Simulation summary

* ordered CdSe0.2Te0.8 [I-4, no. 82]: HSE06 calculated band gap 1.47 eV [measured: CdSe0.2Te0.8 (alloy, F-43m): band gap 1.43 eV (photoluminescence)]
* SrBa2S3 [P-3m1, no. 164]: HSE06 calculated band gap 3.17 eV
* rhombohedral bismuth ferrite, (10-10) plane strained biaxially by -2%: DSH calculated band gap 4.17 eV
* Ti3GeO8 [P-4m2, no. 115]: r2SCAN calculated band gap 2.41 eV
* B3N2P [I-4m2, no. 119], (110) plane strained biaxially by -1.5%: mBJ calculated band gap 2.16 eV
* Rb4Li2BiSb [Amm2], +3% uniaxial strain along [001], other dimensions held: evGW0@PBEsol calculated band gap 1.09 eV
* TiLi2K2Se4 [C222, no. 21]: HSE06 calculated band gap 2.80 eV
* VW3CN3 [P3m1]: LDA calculated band gap 0.00 eV
* NbScSrBaO6 [Cm, no. 8], (001) plane strained biaxially by +1%: TASK calculated band gap 3.85 eV
* Pt8Co [I4/mmm, no. 139], pressurized to 10 GPa: HSEsol calculated band gap 0.00 eV
* In3Ti4 [P6/mmm, no. 191]: r2SCAN calculated band gap 0.00 eV
* Sr2CdAsSb [Cmc21], +1.5% biaxial strain in the (010) plane: HSE06 calculated band gap 0.88 eV
* ScZn2LiSe4 [I-42m, no. 121]: PBEsol0 calculated band gap 3.85 eV
* Zr3HfLa4Ge4 [C2/m, no. 12]: HSE06 calculated band gap 0.00 eV
* ZnRhV [P4/nmm, no. 129], (001) plane strained biaxially by -1%: HSE06 calculated band gap 0.00 eV
* SnLiNO [R3m, no. 160], lattice fixed to that of LiGeNO: B1WC calculated band gap 2.79 eV